First-principles data

| Formula | Symmetry | observed | Functional | V/N [Å3/atom] |
|---|---|---|---|---|
| KNaSiF6 | P312 | KNaSiF6 (Pnma): volume = 13.94 Å³/atom (diffraction) | r2SCAN+SOC | 15.1 |
| Be2Zn3S2Se3 | R3m | - | r2SCAN meta-GGA | 19.3 |